First-principles data

| compound | symmetry | case | functional | remark | result | experiment |
|---|---|---|---|---|---|---|
| Hf₃MoSi₂ | P2/m | - | r²SCAN | doubtful: the average over energy may be far from the value at the Fermi level itself, and can even change the other way | D(E) averaged from about 0.4 eV below to about 0.4 eV above E_F 0.550 states/eV per atom | - |
| scandium tantalate (ScTaO₄) | Pnc2 | - | r²SCAN | - | electron effective mass 1.52 mₑ | - |
| AlNaSe₃SnTe | P1 | at p = 4 GPa | r²SCAN | - | cell length a 6.436 Å; cell length b 6.335 Å; c lattice constant 6.672 Å; ρ 4.700 g/cm3; avg. NN distance r_NN 2.489 Å; shortest Sn–neighbor distance in the first coordination shell 2.512 Å | - |
| NbNiSi | P4/nmm | - | MACE-MPA-0 (machine-learned potential) | - | lowest optical phonon frequency at Γ (imaginary shown as negative) 126.3 cm^-1 | - |
| Ag₂Cu₂Se₄Ti | I4̄2m | using the Ag₂Cu₂TiS₄ cell parameters | r²SCAN+SOC | - | calculated minimum vertical band gap 1.698 eV | - |
| Hf2PbC | P63/mmc | -0.75% biaxial strain in the (0001) plane | r²SCAN | - | V/N 17.8 A^3/atom | - |
| Mg3Pt2Cu | P4/mmm | - | HSE06 | - | heat of formation -0.69 eV/atom | - |
| Cd₃Pb₂S₃Te₂ | R3m | - | HSE06 | - | electron effective mass 0.32 mₑ | - |
| K2LiAs | R3m | - | PBEsol | doubtful: the gap is so narrow that the bands may be inverted | direction-averaged hole mass m_h (harmonic mean) 0.209 mₑ | - |
| InAg4Sn | C2/m | - | PET-OMat-S (machine-learned potential) | - | polycrystalline shear modulus in the Voigt-Reuss-Hill approximation 16.52 GPa; polycrystalline Young's modulus (Hill) 45.91 GPa; Poisson's ratio from the Hill-averaged bulk and shear moduli 0.390; isotropic aggregate V_P 3.159 km s⁻¹; S-wave velocity of the polycrystalline material 1.342 km s⁻¹; elastic Debye temperature θ_D 166.2 K | - |
| HfNbZn6 | P4/mmm | - | PET-OMat-S (machine-learned potential) | - | heat of formation -0.18 eV/atom | - |
| LaAg2InO4 | P-3m1 | - | r²SCAN+D3(BJ)-ATM | doubtful | direction-averaged hole mass m_h (harmonic mean) 2.828 mₑ | - |
| Cu₂LaO₄Sc | P3̄m1 | - | GW (G0W0@r²SCAN) | - | calculated minimum vertical band gap 3.511 eV | - |
| AlAs₂Ga₂N | I4̄m2 | at p = 5 GPa | HSE06 | - | calculated minimum vertical band gap 0.823 eV | - |
| Al₅Ir₂Rh₃ | P4/mmm | - | PBEsol | - | elastic tensor component C33 352.8 GPa; elastic tensor component C44 128.0 GPa; Poisson's ratio from the Hill-averaged bulk and shear moduli 0.285; isotropic aggregate V_P 6.021 km s⁻¹; S-wave velocity of the polycrystalline material 3.299 km s⁻¹; elastic Debye temperature θ_D 463.2 K | - |
| CN₂Nb₃Ru | Immm | - | r²SCAN+rVV10 | - | D(E) averaged from about 0.2 eV below to about 0.2 eV above E_F 0.594 states/eV per atom | - |
| CdHgS₃SeZn₂ | Pm | biaxially strained by +2.4% in the (001) plane | r²SCAN | without LO-TO splitting | highest Γ-point phonon frequency 301 cm^-1 | - |
| Ag₂GeHgSe₃Te | Cm | - | LDA | - | lowest optical phonon frequency at Γ (imaginary shown as negative) 18.48 cm^-1 | - |
| Al₃NiPt₂ | R3m | +1% biaxial strain parallel to (112̄0), zero out-of-plane strain | mBEEF | - | D(E) averaged from about 0.2 eV below to about 0.2 eV above E_F 0.465 states/eV per atom | - |
| Cu₂MgPd₃ | P3̄m1 | - | PBEsol | - | lowest optical phonon frequency at Γ (imaginary shown as negative) 98.34 cm^-1 | - |
| Ag₂GaLaPt | I4mm | using the Mg₂LaPtGa cell parameters | PBEsol | - | D(E) averaged from about 0.2 eV below to about 0.2 eV above E_F 0.423 states/eV per atom; intraband plasma frequency ω_p (isotropic average) 3.924 eV; in-plane Drude plasma frequency 3.937 eV; ħω_p,c 3.899 eV; product of resistivity and electron mean free path, averaged over directions 20.02 10⁻¹⁶ Ω m²; basal-plane ρλ 19.40 10⁻¹⁶ Ω m² | - |
| Pt8NiAu | P4/m | - | HISS | doubtful | magnetization M 0.50 μB per atom | - |
| TiAu3 | I4/mmm | - | HISS | - | calculated VBM–CBM gap 0.00 eV | - |
| BaPtSi₃ | I4mm | - | HSE12s | - | D(E) averaged from about 0.4 eV below to about 0.4 eV above E_F 0.286 states/eV per atom; highest zone-center phonon frequency of the computed cell 352.1 cm^-1 | - |
| GeSi₅Sn₂ | P4̄2m | +4.5% uniaxial strain parallel to [110] | HSE06 | - | calculated minimum vertical band gap 0.500 eV | - |
| Cd₂MgTe₄Zn | Cm | - | BEEF-vdW | - | B_0 34 GPa | - |
| Cd₂STe | P3m1 | - | r²SCAN | - | calculated minimum vertical band gap 0.479 eV | - |
| Ti2LiAl3 | Cmmm | on the lattice of Ti2ZnAl3 | HSE06 | - | D(E) averaged from about 0.2 eV below to about 0.2 eV above E_F 0.296 states/eV per atom | - |
| cobalt(II) sulfide (CoS) | F4̄3m | - | MACE-MPA-0 (machine-learned potential) | - | V/N 14.9 A^3/atom | CoS (P63/mmc): volume = 12.66 Å³/atom (diffraction) |
| ScInAl2N4 | P-4m2 | at 7.5 GPa | TASK | - | calculated VBM–CBM gap 3.17 eV | - |
| NaSTl | P3m1 | - | HSE06 | without LO-TO splitting | highest Γ-point phonon frequency 206 cm^-1 | - |
| NaMg2InS4 | I-42m | - | PBEsol | - | electron effective mass 0.27 mₑ | - |